r2SCAN meta-GGA predicts that Cd2HgS3 (P3m1) has a calculated VBM–CBM gap of 0.75 eV.

HSE12s predicts that ThSi2-type YSi2 (I41/amd) has an average DOS within approximately ±0.4 eV of the Fermi level of 0.380 states/eV per atom.

HSEsol predicts that orthorhombic ZnCaBaAs2 (Cmc2_1) has a calculated VBM–CBM gap of 1.00 eV.

vdW-DF-cx gives the (110) surface of Zr8N2O3 (C2/m) (16.4 Å film) (remark: doubtful: it includes the strain energy of another functional's geometry) a surface energy γ of 2.38 J m-2.

WC gives cubic Fe5Ge3 (Im-3m) an average DOS within approximately ±0.4 eV of the Fermi level of 0.753 states/eV per atom, an electron spin polarization in an energy window around E_F of 27.44 % and a largest on-site spin moment of 2.482 Bohr magnetons. When Fe5Ge3 (B8_2, P63/mmc) is measured, the ordered moment is 1.3 μB (for Fe, 0 K, 2a site).

r2SCAN+rVV10 predicts that a neutral Te vacancy defect (VTe) in a sheet of PdCr2Te6 (supercell of 36 atoms) has a workfunction of 5.30 eV.

r2SCAN+rVV10 gives a Bi dopant on a Ca site (BiCa) in tetragonal PdCaF4 (I4/mcm) (1/4 substitution) a calculated largest E_g near the Fermi energy of 1.220 eV and a calculated E_LUMO − E_HOMO of 0.000 eV.

HSE03 gives chalcopyrite copper aluminum disulfide a calculated largest E_g near the Fermi energy of 2.950 eV and a calculated E_LUMO − E_HOMO of 2.950 eV. In the lab, it shows a band gap of 3.49 eV (300 K, optical).

HISS gives the (10-10) facet of hexagonal Nb2YB6 (P6/mmm) (slab thickness = 9.4 Å) (remark: doubtful: it includes the strain energy of another functional's geometry) a surface energy γ of 4.15 J m-2.

PET-OMat-S (machine-learned potential) gives cubic Cu4PdSc (F-43m) a Poisson's ratio (Hill) of 0.349, a polycrystalline longitudinal sound velocity of 4.752 km/s, a transverse sound velocity v_t of the polycrystalline aggregate of 2.286 km/s and a θ_D from the mean sound velocity of 319.1 K.

MGGAC gives monoclinic AlGa2AsS3 (Cm) an electron band mass of 0.34 m₀.

DFT (PBEsol) gives a neutral In-on-Li antisite (site 2 of 2) in Li2In2SiS6 (Cc) (44-atom cell, from the pure elements) a defect formation enthalpy ΔH_f of 2.55 eV.